Volume: theory against experiment

C20H13Br2P (P-1). Calculations give 11.9 Å³/atom with HSE06+D3, 11.42 Å³/atom with r2SCAN+rVV10 and 11.5 Å³/atom with PET-OMat-S+D3(BJ) (machine-learned potential). Measurements give 11.92 Å³/atom (170 K, diffraction).

alpha-Na2MgPb. Calculations give 29.39 Å³/atom with PBE, 28.45 Å³/atom with r2SCAN and 29.05 Å³/atom with MACE-MPA-0 (machine-learned potential). In the lab it is 28.75 Å³/atom (293 K, diffraction).

C14H18Br4GeN2 (C2/m). Calculations give 11.15 Å³/atom with r2SCAN+rVV10. Measurements give 11.66 Å³/atom (173 K, diffraction).

Nb3As (P42/n). Calculations give 17.36 Å³/atom with r2SCAN and 17.23 Å³/atom with r2SCAN+rVV10. In the lab it is 17.22 Å³/atom (diffraction).

BaYbCo4O7 (Pna21). Calculations give 13.43 Å³/atom with r2SCAN+U. Measurements give 13.34 Å³/atom (diffraction).

Tl7Ag36Te22 (Fm-3m). Calculations give 24.77 Å³/atom with r2SCAN+rVV10. In the lab it is 25.28 Å³/atom (diffraction).

saltonseaite (K3NaMnCl6) (R-3c). Calculations give 25.74 Å³/atom with r2SCAN+U+rVV10. Experiment gives 26.80 Å³/atom (diffraction).

C8H9BO5 (P-1). Calculations give 8.92 Å³/atom with r2SCAN+rVV10. In the lab it is 9.34 Å³/atom (100 K, diffraction).

C10H20I8S4 (P-1). Calculations give 16.15 Å³/atom with r2SCAN+rVV10. Experiment gives 16.38 Å³/atom (150 K, diffraction).

C7H5Cl2FN2O3 (P-1). Calculations give 10.86 Å³/atom with r2SCAN+rVV10. Measurements give 11.38 Å³/atom (173 K, diffraction).

pharmacolite (CaHAsO4·2H2O). Calculations give 9.72 Å³/atom with r2SCAN+rVV10. Measurements give 10.11 Å³/atom (diffraction).

CsLi2BS3 (Pnma). Calculations give 21.59 Å³/atom with HSE06+D3, 23.14 Å³/atom with r2SCAN and 22.55 Å³/atom with r2SCAN+rVV10. In the lab it is 23.10 Å³/atom (diffraction).